Calculated properties

formula & symmetry & system & method & remark & result & lab value \\
\hline
orthorhombic thorium cobalt antimonide ThCoSb & Pnma, no. 62 & non-spin-polarized & r²SCAN & - & ρ 10.03 g/cm³; cohesion energy 5.03 eV atom⁻¹ & - \\
CuAu-ordered GaAlAs$_2$ & P$\bar{4}$m2, no. 115 & - & r2SCAN+rVV10 & - & ρ 4.53 g/cm³; energy relative to competing phases 4 meV atom⁻¹; cohesion energy 3.74 eV atom⁻¹ & - \\
Rh(111) with a surface layer of Rh$_3$Ag (T = 200 °C, strain = +2%) & - & - & RPBE harmonic vibrations & - & C–O stretching frequency of atop CO 2012 cm-1 & - \\
johachidolite CaAlB$_3$O$_7$ & - & - & r²SCAN & - & ρ 3.45 g/cm³; energy relative to competing phases -5 meV atom⁻¹; cohesion energy 6.63 eV atom⁻¹ & density 3.37 g/cm³ (johachidolite) \\
rhombohedral strontium molybdenum nitride SrMo$_2$N$_3$(10$\bar{1}$1) slab & R3m, no. 160 & - & r2SCAN+rVV10 & - & E$_{surf}$ 1.43 J m-2 & - \\
monoclinic intermetallic Li$_2$Ac$_3$Rh$_7$(11$\bar{2}$) slab & Cm, no. 8 & - & r²SCAN & - & E$_{surf}$ 1.19 J m-2 & - \\
10 µm of 3C-C, doped to 1e16 cm⁻³ & - & - & Band-to-band tunnelling model with HSE06 gap and PBE momentum matrix elements & an upper limit & log10 of the tunneling current density at breakdown -20 A/cm² & - \\
NbN & Fm-3m & (100) surface & r2SCAN+rVV10 & - & E$_{vac}$ − E$_F$ 3.09 eV & NbN (Fm-3m): work function 4.72 eV (MOCVD film, few at.% C and O) \\
SrSm2S2F4 & P4/nmm & - & r²SCAN & - & ΔE$_f$ -3.55 eV atom⁻¹ & - \\
thallium ejected from its lattice site in GaAs under an applied strain of −1.7% & - & - & VASP (LDA) & - & threshold electron beam energy for displacement damage 712 keV; formation energy E$_f$ of the Frenkel pair 5.03 eV; activation energy E$_a$ for return to the lattice site 0.364 eV; pair relaxation volume ΔV$_{rel}$ -6.14 Å3 & - \\
cubic FeGe & - & - & r²SCAN & - & magnetization M 0.00 Bohr magnetons per atom & saturation moment per atom 0.5 μB (cubic B20) \\
rhombohedral barium tantalum vanadium oxide BaTa$_2$V$_2$O$_{11}$ & R$\bar{3}$m, no. 166 & - & r²SCAN & - & magnetization M 0.00 Bohr magnetons per atom & - \\
tetragonal gadolinium platinum antimonide Gd$_5$Pt$_2$Sb & I4/mcm, no. 140 & - & r²SCAN & - & maximum on-site magnetic moment 7.27 Bohr magnetons; saturation magnetic polarisation J$_s$ 2.12 T; spin polarization ratio at the Fermi energy (absolute value) 30 %; energetic preference for ferromagnetism over the lowest-lying alternative ordering 8 meV per magnetic atom & - \\
tetragonal intermetallic ZrNi$_2$Al$_5$ & I4/mmm, no. 139 & - & r²SCAN & - & magnetization M 0.00 Bohr magnetons per atom & - \\
SiGeO$_4$ in the CHA framework with CH$_2$ at 12 bridging sites & - & - & our DFT code (PBE-D3) & - & RI 1.587; static dielectric constant 3.78; ρ 1.96 g/cm³ & - \\
Zn4SiTe6 & C222 & interstitial H & the study of a defect (r2SCAN+rVV10, against HSE06's band edges) & - & E$_f$(H_i⁺, E$_F$ = E$_{VBM}$) 0.83 eV; defect formation energy at mid-gap under the most favorable growth conditions 1.68 eV & - \\
⅔ H + ⅓ I on Si(111) at +2% strain & - & - & PBEsol & - & ΔE of the grafting reaction -0.262 eV per site & - \\
orthorhombic copper aluminum selenide CuAlSe$_2$ & Pmc2$_1$, no. 26 & - & HSE06+D3 & - & calculated band-gap energy 2.22 eV & CuAlSe2 (chalcopyrite, I-42d): band gap 2.67 eV \\
monoclinic Ba$_2$Pt$_2$SiAs & P2$_1$, no. 4 & - & r²SCAN & - & ΔE$_f$ -1.14 eV atom⁻¹ & - \\
trigonal calcium copper sulfide CaCu$_2$S$_2$ & P$\bar{3}$m1, no. 164 & - & r2SCAN+rVV10 & - & ΔE$_f$ -1.11 eV atom⁻¹ & - \\
tetragonal copper zinc oxide Cu$_2$ZnO$_2$ & I4/mmm, no. 139 & - & the study of doping limits (r2SCAN, against HSE06's band edges) & - & p-type doping limit above the VBM -0.53 eV; n-type doping limit below the CBM 0.55 eV & - \\
monoclinic Cu$_3$PO$_4$ & C2/c, no. 15 & - & r²SCAN & - & ρ 5.17 g/cm³; energy relative to competing phases 93 meV atom⁻¹; cohesion energy 4.56 eV atom⁻¹ & - \\
orthorhombic cerium thorium oxide CeTh$_2$O$_6$ & Immm, no. 71 & - & HSE06 & - & calculated band-gap energy 3.53 eV & - \\
Ca2YNbO6 & R3 & - & r²SCAN & - & calculated band-gap energy 4.55 eV & - \\